MgAgPdAu [Pmmm] / DFT-PBEsol / density of states N(E) averaged over approximately E$_{F}$ ± 0.2 eV: 0.204 states/eV per atom / Fermi velocity averaged over the Fermi surface: 8.806 10⁵ m/s / Hill shear modulus: 53.01 GPa / isotropic Young's modulus in the Voigt–Reuss–Hill (VRH) scheme: 140.1 GPa / free-carrier plasma energy averaged over all directions: 5.418 eV / product of resistivity and electron mean free path, averaged over directions: 17.69 10⁻¹⁶ Ω m²
S$_{2}$Sb$_{3}$ScSe$_{2}$Te$_{2}$ [Cm, monoclinic] / PET-OMat-S+D3(BJ) (machine-learned potential) (remark: without LO-TO splitting) / maximum zone-center phonon frequency (no LO-TO splitting): 262 cm^-1
Cd$_{2}$SnTe$_{4}$Tl$_{2}$ [C2/m, monoclinic] / DFT-PBEsol / aggregate shear-wave velocity V$_{S}$: 1.301 km s⁻¹ / Debye temperature from elastic wave velocities: 136.4 K
Ag$_{3}$Al$_{2}$GaLi$_{3}$Sc$_{3}$ [Imm2, orthorhombic], under biaxial strain of -0.5% in the (001) plane / PET-MAD-S 1.6 (machine-learned potential) / volume: 16.9 Å³ per atom
AsK$_{2}$PZn$_{2}$ [P$\bar{6}$m2, hexagonal] / DFT-PBEsol (remark: without LO-TO splitting) / maximum zone-center phonon frequency (no LO-TO splitting): 294 cm^-1
LaZnGe [P4/nmm] / DFT-PBEsol / bulk modulus K: 51 GPa
NiAs-type MgTe, under biaxial strain of +0.5% in the (0001) plane / DFT-PBEsol / strain energy E$_{s}$: 0.408 meV per atom / mean in-plane normal stress in the tension-positive convention: 0.504 GPa
hcp Ti, ε_[11$\bar{2}$0] = +0.5%, uniaxial / r2SCAN+rVV10 / volume: 17.2 Å³ per atom [experiment: unstrained Ti (P63/mmc): volume 17.64 Å³/atom (diffraction)]
Al$_{2}$BGaN$_{4}$ [I$\bar{4}$2m, tetragonal] / DFT-PBEsol / static dielectric constant ε$_{0}$: 9.6
BiCd$_{2}$O$_{6}$Sb [R$\bar{3}$, rhombohedral] / DFT-PBEsol / conduction-band effective mass: 0.33 m_e
AsBiSr$_{3}$ [Pmmn, orthorhombic] / DFT-HSE06 / E$_{form}$: -1.16 eV per atom
ZrPd2In [Fm-3m] / DFT (LDA) (remark: without LO-TO splitting) / maximum zone-center phonon frequency (no LO-TO splitting): 172 cm^-1